When TiSiC2 in P-4m2 is calculated with PBEsol, the V/N is 11.6 Å^3/atom.

When Heusler LaCu2In ([111] axis strained uniaxially by -1.5%) is calculated with PBEsol, the lowest optical phonon frequency at Γ (imaginary shown as negative) is 83.50 cm⁻¹.

We ran PBEsol on CoGe in Pm-3m, #221 and found that its electronic DOS in a window of about ±0.2 eV centered on the Fermi energy is 0.677 states/eV per atom, its ⟨v_F⟩ is 3.640 10⁵ m/s, its electron spin polarization in an energy window around E_F is -38.88 % and its max. atomic spin moment m_s is 0.788 μ_B.

We ran PBEsol0 on ScGaIn2N4 in P-42m and found that its calculated E_g is 3.07 eV.

When RuGe in Pm-3m, #221 ([001] axis strained uniaxially by +1.2%) is calculated with PBE, the strain energy per atom is 2.045 meV atom⁻¹ and the stress along the uniaxial loading direction (positive for tension) is 3.778 GPa.

We ran r2SCAN on IrTi in Pm-3m and found that its V/N is 15.0 Å^3/atom. Experiment gives IrTi (P4/mmm) a volume of 14.74 Å³/atom (diffraction).

When MnO in R-3m, #166 is calculated with SCAN, the effective mass of electrons is 0.33 m₀.

When Li4SbVO6 in C2, #5 is calculated with PBE, the enthalpy of formation is -2.00 eV per atom.